{"compound": "MgSb2", "space_group": "Immm, No. 71", "method": "HSE", "calculated band gap [eV]": 0.00}
{"compound": "BaC2", "space_group": "C2/m", "method": "r2SCAN+D3(BJ)-ATM", "calculated band gap [eV]": 2.41}
{"compound": "SbGaO2S", "space_group": "P4mm, No. 99", "method": "DD-PBE0", "calculated band gap [eV]": 1.65}
{"compound": "Bi2OS2", "space_group": "Ibam, No. 72", "lab value": "Bi2OS2 (tetragonal layered, CeOBiS2 type, P4/nmm): band gap = 0.99 eV (powder, diffuse reflectance)", "method": "HSE", "calculated band gap [eV]": 2.09}
{"compound": "Ti3Au2NiGaAl2", "space_group": "Amm2, No. 38", "method": "HSE", "calculated band gap [eV]": 0.00}
{"compound": "Cs3GaF6", "space_group": "P-1, No. 2", "method": "HSE", "calculated band gap [eV]": 8.23}
{"compound": "ReAlSn", "space_group": "I4mm, No. 107", "method": "r2SCANh", "calculated band gap [eV]": 1.01}
{"compound": "YSc2GaN4", "space_group": "Cmmm, No. 65", "method": "LDA", "calculated band gap [eV]": 0.39}
{"compound": "GeTaSi2C3Sn", "space_group": "Cm, No. 8", "method": "HSE", "calculated band gap [eV]": 0.00}
{"compound": "Ti2CAs", "space_group": "R-3m, No. 166", "method": "GGA-PBEsol", "calculated band gap [eV]": 0.00}
{"compound": "Ag5Sn", "space_group": "P-62m, No. 189", "system": "-1% (0001) biaxial strain", "method": "HSE", "calculated band gap [eV]": 0.00}
{"compound": "Mn4Rh4Bi3Sb", "space_group": "P-43m", "method": "PBEsol+DMFT", "calculated band gap [eV]": 0.00}
{"compound": "In3Al2N5", "space_group": "I-4m2, No. 119", "lab value": "Al0.40In0.60N (alloy, P63mc): optical gap = 2.3 eV (film, 298 K, apparent gap, high residual carrier concentration, optical transmittance)", "method": "HSE", "calculated band gap [eV]": 1.55}
{"compound": "FeAgNi", "space_group": "I4mm, No. 107", "method": "LDA", "calculated band gap [eV]": 0.00}
{"compound": "Rb2CdF2I2", "space_group": "I4/mmm, No. 139", "method": "SOGGA", "calculated band gap [eV]": 2.54}
{"compound": "Pb4SSe2Te", "space_group": "Cmmm, No. 65", "method": "r²SCAN", "calculated band gap [eV]": 0.57}
{"compound": "YScIn2N4", "space_group": "I-4m2, No. 119", "system": "+3% (001) biaxial strain", "method": "GGA-PBEsol", "calculated band gap [eV]": 1.22}
{"compound": "Ti3HfC2N2", "space_group": "Cmmm", "system": "on the lattice of Ti3NbC2N2", "method": "HSE", "calculated band gap [eV]": 0.00}
{"compound": "aluminum tetraoxycarbide", "space_group": "Cmc21, No. 36", "system": "+2% uniaxial deformation along [010], cell otherwise fixed", "method": "DD-RSH-CAM", "calculated band gap [eV]": 6.66}
{"compound": "Sc2YAl2N5", "space_group": "R-3m, No. 166", "method": "GGA-PBEsol", "calculated band gap [eV]": 0.33}
{"compound": "MnNiO2", "space_group": "Cmmm, No. 65", "system": "fixed MgNiO2 cell", "method": "HSE", "remark": "doubtful", "calculated band gap [eV]": 1.08}
{"compound": "Ca3Mg2Cu2As4", "space_group": "P-3m1, No. 164", "method": "PBE0", "calculated band gap [eV]": 1.63}
{"compound": "Na2LiAg3C6", "space_group": "R32", "method": "HISS", "calculated band gap [eV]": 3.55}
{"compound": "Mg7ZnO8", "space_group": "Cmmm", "method": "DD-r2SCANH", "calculated band gap [eV]": 7.13}